Simulation summary

PbGe (space group F-43m) / DFT (LDA) / DOS within ~0.2 eV of EF: 0.209 states/eV per atom / mean Fermi speed: 8.159 10⁵ m/s
AgCuNiIn (space group F-43m) / DFT (PBE) (remark: without LO-TO splitting) / highest-frequency Γ mode without LO–TO splitting: 175 cm-1
ordered In₀.₄Al₀.₆As (space group R3m), biaxially strained by +1% in the (0001) plane / LAK / atomic volume: 26.4 Å³ per atom
ZrSi₂GeO₈ (space group P-1) / MACE-MPA-0 (machine-learned potential) / ΔHf: -2.61 eV per atom
2H-WSe2 (space group P63/mmc), +3.6% biaxial strain in the (0001) plane, other dimensions held / PBE+D3(BJ) / strain-induced change in total energy: 35.03 meV/atom / average of the two in-plane principal stresses (tension taken as positive): 7.381 GPa
ordered Mg₀.₅Cd₀.₅Ge₀.₅Si₀.₅O₃ (space group R3), biaxially strained by -1.5% in the (0001) plane / DFT (PBEsol) (remark: doubtful) / hole effective mass (harmonic mean over directions): 1.912 m0
B₂NP (space group Cm) / revPBE / calculated Eg^dir: 1.124 eV
AlCl₃ (space group C2/m), biaxially strained by -0.75% in the (001) plane / PET-MAD-S 1.6+D3(BJ) (machine-learned potential) / atomic volume: 21.8 Å³ per atom; vs observed: unstrained AlCl3 (C2/m): volume = 22.09 Å³/atom (diffraction)
Ga3Al2P2Sb3 (space group Imm2) / DFT (PBE) / hole effective mass (harmonic mean over directions): 0.148 m0
Pd₆TaSc (space group P4/mmm), [110] axis strained uniaxially by +1.5% / DFT (PBEsol) / average lateral strain: -0.426 %
AlIn₂As₃ (space group P3m1) / DFT (LDA) / atomic volume: 25.5 Å³ per atom
ordered Zn₀.₂₅Cd₀.₇₅O (space group P-43m) / r2SCAN+D4 (remark: doubtful: it includes the strain energy of another functional's geometry) / ΔHf: -1.30 eV per atom
TiSnPb₂O₆ (space group P4mm) / r2SCANh / calculated Eg^dir: 3.538 eV
ordered Ga₀.₆Al₀.₄As₀.₄Sb₀.₆ (space group Imm2) / PBE+D3 / ΔHf: -0.25 eV per atom
SnTiO₄ (space group Pnc2), ε = -2.4% along [010], all other strain components zero / PET-MAD-S 1.6 (machine-learned potential) / strain-induced change in total energy: 5.603 meV/atom / uniaxial stress (tension positive): -6.797 GPa
In₂Mn₆CN (space group P4/mmm), biaxially strained by -1% in the (001) plane / PET-OMat-S (machine-learned potential) / strain-induced change in total energy: 1.080 meV/atom / average of the two in-plane principal stresses (tension taken as positive): -1.574 GPa
HfO2 (space group Pca21), +1.6% uniaxial strain along [010] / DFT (PBE) / calculated Eg^dir: 4.709 eV; vs observed: unstrained HfO2 (monoclinic, P21/c): smallest direct gap = 5.61 eV (powder, 300 K, diffuse reflectance)
Ga₂Pt₄CuRe (space group R-3m) / DFT (PBEsol) / atomic volume: 14.5 Å³ per atom
WRb₂Cl₆ (space group Fm-3m), pressurized to 1.5 GPa / DFT (PBE) / DOS within ~0.2 eV of EF: 1.196 states/eV per atom
ordered BaZr₀.₅Ti₀.₅O₃ (space group Fm-3m), [110] axis strained uniaxially by -0.5% / PET-OMAD-S (machine-learned potential) / atomic volume: 13.5 Å³ per atom
HfZr₂GeSi₂N₈ (space group Cm) / DFT (PBE) / hole effective mass (harmonic mean over directions): 0.967 m0
AlB2-type HfB₂ / DFT (r2SCAN) (remark: doubtful) / VRH Poisson's ratio: 0.132 / polycrystalline longitudinal elastic wave velocity vl: 7.324 km/s; vs observed: Poisson's ratio = 0.12 (298 K)
Cd₂Na (space group Fd-3m) / vdW-DF-cx (remark: without LO-TO splitting) / highest-frequency Γ mode without LO–TO splitting: 204 cm-1
ordered CuGaS₁.₅Se₀.₅ (space group C2) / DFT (PBEsol) / hole effective mass (harmonic mean over directions): 0.254 m0